According to r²SCAN, RbSm2CuS4 in No. 63 (remark: 4f levels left out) has a calculated Eg^dir of 1.22 eV. According to r2SCAN+rVV10, matlockite-type BaHBr has a calculated Eg^dir of 3.43 eV. At the r²SCAN level, LiInP2O7 in No. 4 shows a calculated Eg^dir of 5.09 eV. At the r2SCAN+rVV10 level, MnS6F2 in C2/m shows a calculated Eg^dir of 1.84 eV. At the r2SCAN+rVV10 level, La3CuGeSe7 in No. 173 shows a calculated Eg^dir of 1.57 eV. Experiment gives it a band gap of 2.0 eV (hexagonal, approximate value). At the r²SCAN level, LaAl3(BO3)4 in No. 155 shows a calculated Eg^dir of 5.49 eV. According to r2SCAN+rVV10, beta-BeI2 has a calculated Eg^dir of 4.36 eV and a calculated band gap in the presence of spin-orbit coupling of 4.02 eV. According to r²SCAN, LiCaAs in No. 62 has a calculated Eg^dir of 1.55 eV. According to r²SCAN, Zr(PO4)F in C2/c has a calculated Eg^dir of 5.00 eV. At the r2SCAN+U level, MgCoF6 in R-3 shows a calculated Eg^dir of 2.11 eV. At the r²SCAN level, rhombohedral NdOF (remark: 4f levels left out) shows a calculated Eg^dir of 4.95 eV. According to r²SCAN, AgSnO(PO4) in C2/c has a calculated Eg^dir of 2.08 eV and a calculated band gap in the presence of spin-orbit coupling of 1.89 eV. At the r²SCAN level, pyrochlore-type Pd2In2O7 shows a calculated Eg^dir of 2.12 eV. According to r2SCAN+rVV10, Ba3FeUS6 in No. 167 has a calculated Eg^dir of 0.51 eV and a calculated band gap in the presence of spin-orbit coupling of 0.43 eV. According to r2SCAN+U, LaMoO4 in No. 125 has a calculated Eg^dir of 1.16 eV. At the r²SCAN level, Cu4O(AsO4)2 in No. 2 shows a calculated Eg^dir of 1.27 eV. According to r2SCAN+rVV10, Sr2AuP in No. 11 has a calculated Eg^dir of 0.99 eV and a calculated band gap in the presence of spin-orbit coupling of 0.96 eV. According to r2SCAN+rVV10, BaAgAuSnSe4 in C2 has a calculated Eg^dir of 0.57 eV and a calculated band gap in the presence of spin-orbit coupling of 0.48 eV. At the r2SCAN+U+rVV10 level, NiBr2 in No. 166 shows a calculated Eg^dir of 2.62 eV. In experiments on it, the band gap is 3.5 eV (single crystal, 100 K, photoconductivity). According to r²SCAN, RuO(PO4) in C2/c has a calculated Eg^dir of 0.57 eV. At the r2SCAN+rVV10 level, Ag2HgGeTe3Se in No. 8 shows a calculated Eg^dir of 0.16 eV and a calculated band gap in the presence of spin-orbit coupling of 0.05 eV. At the r²SCAN level, V4SiSe4S4 in No. 216 shows a calculated Eg^dir of 0.42 eV. At the r2SCAN+rVV10 level, ZrSeS in No. 11 shows a calculated Eg^dir of 1.08 eV. According to r2SCAN+rVV10, BaGa2Se2S2 in No. 66 has a calculated Eg^dir of 2.85 eV.